1. Mn2Pd5O12 (P2/m): r2SCAN+U calculated VBM–CBM gap 0.1 eV
2. orthorhombic Ti$_2$TaOs$_3$Si$_3$ (Ima2): PBE magnetization M 0.0 μ_B/atom
3. tetragonal ThFeSbN (P4/nmm): r²SCAN ρ 8.64 g/cc, decomposition energy (negative if stable) 25 meV per atom, cohesive energy of the solid 5.56 eV/atom
4. tetragonal Cs$_2$NbOBr$_5$ (I4mm): r2SCANh cell volume per atom 35 Å3/atom
5. triclinic Cs$_2$Li$_2$SnO$_4$ (P$\bar{1}$): r²SCAN ρ 4.72 g/cc, decomposition energy (negative if stable) 16 meV per atom, cohesive energy of the solid 3.95 eV/atom
6. orthorhombic Co$_2$(AsO$_4$)(OH) (Pnnm): a study of an altermagnet's splitting in HSE06 (with r2SCAN+U's k-mesh correction) (remark: from a coarse k-mesh) HSE06 mean altermagnetic band splitting 0.005 eV
7. YNi4As2 (P42/mnm): PBE ρ 7.90 g/cc, cohesive energy of the solid 4.79 eV/atom, total DOS at the Fermi energy 0.77 per eV per atom
8. Nb10C7 (C2/m): r²SCAN formation enthalpy -0.6 eV/atom
9. AgYTe2 (P-421m): HSE06 calculated VBM–CBM gap 1.5 eV
10. Co8N (Fm-3m): r²SCAN cell volume per atom 10 Å3/atom
11. tetragonal TaMoO$_4$ (P$\bar{4}$2$_1$m): r2SCAN+U maximum atomic magnetic moment μ$_{max}$ 1.72 Bohr magnetons, spontaneous magnetization 0.00 T, ferromagnetic stabilization energy relative to the lowest competing magnetic order -8 meV per magnetic atom
12. LaCu3Mn4O12 (Im-3): PBEsol, quasi-harmonic to first order mean linear thermal expansivity at 300 K calculated with the PBEsol functional 9.6 ppm/K, PBEsol mean coefficient of linear thermal expansion (CLTE) between 300 and 1000 K 11.6 ppm/K, average Grüneisen parameter at 300 K (PBEsol) 1.63, PBEsol temperature derivative of pressure at constant volume at 300 K 5.56 MPa/K
13. Y2CuFeO6 (P21/c): r2SCAN+U calculated VBM–CBM gap 0.8 eV
14. cubic SeBrCl$_3$ (I$\bar{4}$3m): r2SCAN+D4 calculated minimum direct band gap 3.16 eV
15. monoclinic MgNiCo$_2$O$_4$ (C2/m): r2SCAN+U calculated minimum direct band gap 2.71 eV
16. hexagonal TiCrAs (P$\bar{6}$2m): r²SCAN ρ 6.48 g/cc, decomposition energy (negative if stable) 82 meV per atom, cohesive energy of the solid 4.31 eV/atom, total DOS at the Fermi energy 0.68 per eV per atom
17. orthorhombic MnSCl (Pmmn): PBE formation enthalpy -0.8 eV/atom
18. hexagonal La$_5$Pb$_3$I (P6$_3$/mcm): r2SCAN+rVV10 maximum atomic magnetic moment μ$_{max}$ 0.35 Bohr magnetons, spontaneous magnetization 0.08 T, abs(P(E$_F$)) 93 %, ferromagnetic stabilization energy relative to the lowest competing magnetic order 28 meV per magnetic atom
19. tetragonal DyMg$_7$ (P4/mmm), NSP calculation: PBE incompressibility 38 GPa
20. tetragonal Mn$_5$Ir$_4$Pd (P4/mmm): PBE ρ 14.02 g/cc, decomposition energy (negative if stable) 15 meV per atom, cohesive energy of the solid 5.56 eV/atom, total DOS at the Fermi energy 0.49 per eV per atom
21. tetragonal La$_2$MgCu$_2$ (P4/mbm): PBE incompressibility 50 GPa
22. hexagonal KCu$_3$S$_2$ (P6$_3$/mmc): HSE06 calculated minimum direct band gap 2.41 eV, ρ 3.05 g/cc [experimental value: KCu3S2 (CsAg3S2 type, C2/m): density = 4.46 g/cm³ (X-ray density, X-ray diffraction); KCu3S2 (C2/m): band gap = 1.46 eV (powder, UV-vis absorption)]
23. T′-Sm$_2$CuO$_4$ (I4/mmm): r²SCAN ρ 7.75 g/cc, decomposition energy (negative if stable) -17 meV per atom
24. rhombohedral IrCu$_3$H$_6$ (R$\bar{3}$m): r²SCAN formation enthalpy 0.0 eV/atom
25. tetragonal CePt$_3$B (P4mm): PBE modulus of elasticity in shear 61.5 GPa, E-modulus 165 GPa
26. monoclinic LiFeMoO$_4$Cl (P2$_1$/m): r2SCAN+U Li-induced volumetric strain with respect to the empty framework 4.0 %, average voltage for complete lithium deintercalation 3.40 V, average lithium binding energy E$_b$ 3.40 eV/atom, decomposition energy after full lithium extraction (negative if stable) -7 meV per atom, energy above the convex hull with all lithium removed -7 meV per atom
27. hexagonal ZrTi$_2$Fe$_3$ (P6$_3$/mmc): r²SCAN formation enthalpy 0.0 eV/atom
28. Cu2ZnAl2Te5 (C2): r²SCAN formation enthalpy -0.4 eV/atom
29. rhombohedral Sr$_3$CuZnP$_3$ (R3): r2SCAN+rVV10 calculated VBM–CBM gap 0.2 eV
30. trigonal AgUCl$_4$ (P3): r2SCAN+rVV10 magnetization M 0.2 μ_B/atom
31. wurtzite MgTe: HSE06 calculated VBM–CBM gap 3.3 eV [experimental value: band gap = 3.49 eV (β, wurtzite, direct)]
32. Ba3Sb2 (P-3m1): r²SCAN formation enthalpy -1.3 eV/atom [experimental value: Ba3Sb2 (phase not stated): formation enthalpy = -175 kcal/mol (298 K)]